Simulation summary

rock-salt CsBr [Fm-3m], at 2 GPa | PBEsol | εs 4.9; vs experimental value: CsBr (Pm-3m) at ambient pressure: static permittivity 6.38 (4.2 K)
ordered AlP0.5As0.5 [P3m1], +2% biaxial strain in (0001), no Poisson relaxation | LDA | εs 11.3